DFT results

| Formula | Space group | Method | Result | measured |
|---|---|---|---|---|
| rhombohedral LiPt₂Cd₅ | R3̄m, rhombohedral | r2SCAN meta-GGA | volume 17.8 Å³ per atom | - |
| monoclinic MgSc₂Te₂Br₄ | C2/m, monoclinic | r2SCAN+rVV10 | density 4.32 g/cm³; energy above competing phases 38 meV/atom; cohesive energy 4.00 eV/atom | - |
| AgHg2SbF6 | P-31m | r2SCAN+rVV10 | width of the clear window above the lowest plasmon 0.31 eV; width of the hyperbolic range of photon energy 1.84 eV; chroma C* 2; lightness L* 74; redness a* 2; yellowness b* 1 | - |
| tetragonal strontium peroxide (SrO₂) | I4/mmm, tetragonal | DD-r2SCANH with spin-orbit coupling | calculated band gap 6.41 eV | - |
| YCdIn2 | P4/mmm | DFT (PBE) | density 7.30 g/cm³; energy above competing phases -31 meV/atom; cohesive energy 2.81 eV/atom; states at Fermi level 0.35 per eV per atom | - |
| orthorhombic mercuric sulfate (HgSO₄) | Pmn2₁, orthorhombic | r2SCAN+rVV10 | density 6.53 g/cm³; energy above competing phases -81 meV/atom; cohesive energy 3.73 eV/atom | density = 6.47 g/cm³ (orthorhombic, 298 K) |
| Li3BaHg2 | P6/mmm | r2SCAN meta-GGA | least plasma energy over polarisations 4.02 eV; share of sunlight that a flat surface absorbs 25 %; plasmonic quality −ε1/ε2 at 555 nm 1.72; reflectance at 555 nm 76 %; transmittance of daylight through a film 10 nm thick 47 %; contrast of the reflectance between polarisations at 555 nm 17 points | - |
| tetragonal BaAlSi₃ | I4mm, tetragonal | r2SCAN, from the optical spectrum | plasma energy of the free electrons 6.00 eV | - |
| trigonal Pd₂Ga₃ | P3̄m1, trigonal | phonons alone in r2SCAN, at 300 K | mean free path of electrons at 300 K in r2SCAN 9.0 nm | - |
| monoclinic KSr₃BiO₆ | C2/c, monoclinic | r2SCAN meta-GGA | density 5.57 g/cm³; energy above competing phases 20 meV/atom; cohesive energy 4.58 eV/atom | - |
| trigonal Ba₂CdWO₆ | P3̄m1, trigonal | HSE06 hybrid DFT | net magnetic moment 0.00 μB per atom | - |
| tetragonal lead hafnate (PbHfO₃) | P4mm, tetragonal | HSE06 hybrid DFT | calculated least direct gap 3.73 eV; density 10.06 g/cm³; energy above competing phases 45 meV/atom | PbHfO3 (perovskite, Pbam): band gap = 3.4 eV (optical measurement) |